Compound  Symmetry  Case  Functional  Remark  Highest zone-center phonon [cm-1]  measured
rhombohedral Ba2AuSi  R3m  -  PET-OMAD-S (machine-learned potential)  without LO-TO splitting  249  -
tetragonal LaTi2Zn  P4mm  -  PET-OMat-S (machine-learned potential)  without LO-TO splitting  249  -
MnP-type NiSi  Pnma  -2% uniaxial strain along [100]  PBEsol  without LO-TO splitting  410  NiSi (Pnma): highest zone-centre phonon = 398 cm⁻¹ (film, Raman scattering at room temperature)
chalcopyrite magnesium silicon arsenide  -  at 1 GPa  PBEsol  without LO-TO splitting  396  -
hexagonal tungsten monohydride  P6_3/mmc  -  MACE-MPA-0 (machine-learned potential)  without LO-TO splitting  1220  -
tetragonal TaW  P4/nmm  -  PBEsol  without LO-TO splitting  204  -
tetragonal CsSrP  P4/nmm  -  r2SCAN  without LO-TO splitting  199  -
monoclinic Mg2CdZnS4  Cm  -  HSE06  without LO-TO splitting  358  -